First-principles data

NiY2O4 (nickel yttrium oxide) [I4/mmm] / GGA-PBEsol (remark: doubtful) / energy of formation -2.67 eV/atom
W3SnSe5Te3 [Pm] / PBE+D3(BJ) / density of states within about 0.4 eV of the Fermi level 0.288 states/eV per atom
WMoS3Se [R3m], -3% biaxial strain in the (0001) plane / rev-vdW-DF2 / strain normal to the (0001) plane 1.862 %
SrBaZr2O6 (strontium barium zirconium oxide) [P4/mmm] / HSE06@PBE / calculated band gap 5.06 eV
Na6MgO4 (sodium magnesium oxide) [P6_3mc] / MACE-MPA-0 (machine-learned potential) / energy of formation -1.57 eV/atom
GeSn2N4 [P2_1/m] / GGA-PBEsol (remark: doubtful) / hole mass (harmonic mean over directions) 4.348 m_e
CaLi9Co2 intermetallic [P6/mmm] / GGA-PBE / calculated band gap 0.00 eV
SnZn2CdO4 (tin zinc cadmium oxide) [Pm] / SevenNet-0 (machine-learned potential) / volume 14.3 Å³/atom
Hg3Sb (mercury antimonide) [Pmmm], under 2 GPa / PET-OMat-S (machine-learned potential) / volume 25.6 Å³/atom
P [Cmce], +0.5% (010) biaxial strain / DFT-LDA (remark: without LO-TO splitting) / top optical phonon 443 cm-1; vs lab value: unstrained P (orthorhombic A17 black phosphorus, Cmce): highest zone-centre phonon = 467 cm⁻¹ (Raman)
InAlSb2 (indium aluminum antimonide) [P-4m2], +0.5% [100] uniaxial strain / GGA-PBE / calculated smallest direct gap 0.303 eV
MoS2 (molybdenum sulfide), nanosheet / WC (remark: without LO-TO splitting) / top optical phonon 470 cm-1
SnGeSi2S8 [P3] / r²SCAN / mean electron mass 0.33 m_e
CdIn4As4S [R3m] / SCAN (remark: doubtful: it includes the strain energy of another functional's geometry) / energy of formation -0.40 eV/atom
NbSe2 (niobium selenide), nanosheet / optB88-vdW / density of states within about 0.2 eV of the Fermi level 0.940 states/eV per atom
YLuO3 (yttrium lutetium oxide) [R-3c] / GGA-PBEsol / lowest optical phonon at the zone centre (negative if imaginary) -198.4 cm⁻¹